DFT-PBEsol predicts that Li2NiAlO4 (C2/m, #12) has a formation energy per atom of -2.10 eV/atom.
PET-OMat-S (machine-learned potential) gives WMoSeSTe2 (P3m1, #156) (remark: doubtful: it includes the strain energy of another functional's geometry) a formation energy per atom of -0.40 eV/atom.
WC predicts that NaAgSe (I4/mmm, #139) (remark: doubtful: it includes the strain energy of another functional's geometry) has a formation energy per atom of -0.50 eV/atom.
DFT-PBE gives ilmenite cadmium metastannate a formation energy per atom of -1.43 eV/atom.
MACE-MPA-0 (machine-learned potential) predicts that TiMoCo3Al3 (R-3m, #166) has a formation energy per atom of -0.22 eV/atom.
DFT-PBEsol gives LaScSb (I4/mmm) a formation energy per atom of -0.91 eV/atom.
PBE+D3(BJ) gives ZrHfS4 (P-6m2, #187) a formation energy per atom of -1.49 eV/atom.
DFT-r2SCAN gives Sn2CGe (P3m1) (remark: doubtful: it includes the strain energy of another functional's geometry) a formation energy per atom of 0.63 eV/atom.
PBE+D3 gives Cu2ZnSnS4 (CZTS) (Pmn21, #31) a formation energy per atom of -0.54 eV/atom. Experiment gives Cu2ZnSnS4 (I-4) a formation enthalpy of -468 kJ/mol, or -0.606 eV per atom (at 298 K, by reaction calorimetry from simple sulphides).
PET-OMAD-S+D3(BJ) (machine-learned potential) gives In4Se3S (P-3m1, #164) (17% unlike-species pairs, P-3m1 ordering) a formation energy per atom of -0.46 eV/atom.
BLYP gives TaW3N4 (Amm2, #38) a formation energy per atom of -0.51 eV/atom.
PBE+D3(BJ) predicts that WMoN2F2 (P-6m2) has a formation energy per atom of -0.20 eV/atom.
DFT-r2SCAN gives W2HfSnTe8 (C2/m, #12) (remark: doubtful: it includes the strain energy of another functional's geometry) a formation energy per atom of -0.17 eV/atom.
DFT (LDA) predicts that CdZnAsCl (P3m1, #156) (remark: doubtful: it includes the strain energy of another functional's geometry) has a formation energy per atom of -0.31 eV/atom.
DFT-r2SCAN gives Sr2WO5 (C2/m, #12) (remark: doubtful: it includes the strain energy of another functional's geometry) a formation energy per atom of -2.81 eV/atom.
vdW-DF-cx gives TiSiC2 (P63mc) a formation energy per atom of -0.12 eV/atom.
DFT-r2SCAN gives Ta3Zn (Pmm2) (remark: doubtful: it includes the strain energy of another functional's geometry) a formation energy per atom of 0.19 eV/atom.
DFT-PBE gives Ge4SSeTe2 (C2/m) a formation energy per atom of -0.13 eV/atom.
PBE+U gives Eu4PdGe12 (I4/mmm) a formation energy per atom of -0.34 eV/atom.
DFT-PBE predicts that FeCu3 (P4/mmm, #123) (remark: doubtful: it includes the strain energy of another functional's geometry) has a formation energy per atom of 0.21 eV/atom.
TPSS gives PbSnSbCl (Amm2, #38) (remark: doubtful: it includes the strain energy of another functional's geometry) a formation energy per atom of -0.26 eV/atom.
DFT-PBE predicts that Tm2CoB4 (Ibam, #72) has a formation energy per atom of -0.04 eV/atom.
DFT (LDA) gives In3PAsBi (Imm2) a formation energy per atom of -0.09 eV/atom.
PET-OMat-S (machine-learned potential) gives HfTiNbWN4 (P2/m, #10) a formation energy per atom of -1.11 eV/atom.
PET-OMat-S (machine-learned potential) gives hexagonal perovskite barium vanadium sulfide a formation energy per atom of -1.37 eV/atom.
DFT-PBE gives Ag2Ga3 (P-3m1) a formation energy per atom of 0.05 eV/atom.
DFT-PBEsol predicts that MgNb2O6 (magnesium niobate) (P42/mnm, #136) (remark: doubtful: it includes the strain energy of another functional's geometry) has a formation energy per atom of -2.76 eV/atom. In the lab, MgNb2O6 (Pbcn) shows a formation enthalpy of -2576 kJ/mol (powder, DSC heat of reaction of MgO with Nb2O5).
SCAN gives RuPdPt2Ge4 (Pm, #6) a formation energy per atom of -0.57 eV/atom.
DFT-PBEsol predicts that PtAs2 (C2/c) (remark: doubtful: it includes the strain energy of another functional's geometry) has a formation energy per atom of -0.32 eV/atom. As measured, PtAs2 (Pa-3) has a formation enthalpy of -175.7 kJ/mol (powder, 298 K, torsion effusion decomposition pressures).
DFT-PBE predicts that ZrCoGe2 (Pmc21, #26) (remark: doubtful: it includes the strain energy of another functional's geometry) has a formation energy per atom of -0.25 eV/atom.
DFT (LDA) gives HfN (hafnium nitride) (P63/mmc, #194) (remark: doubtful: it includes the strain energy of another functional's geometry) a formation energy per atom of -2.22 eV/atom. In experiments on HfN (Fm-3m), the formation enthalpy is -374 kJ/mol, or -1.938 eV/atom (298 K).
r2SCAN+rVV10 gives SnMoS2Se2 (P3m1) (remark: doubtful: it includes the strain energy of another functional's geometry) a formation energy per atom of -0.44 eV/atom.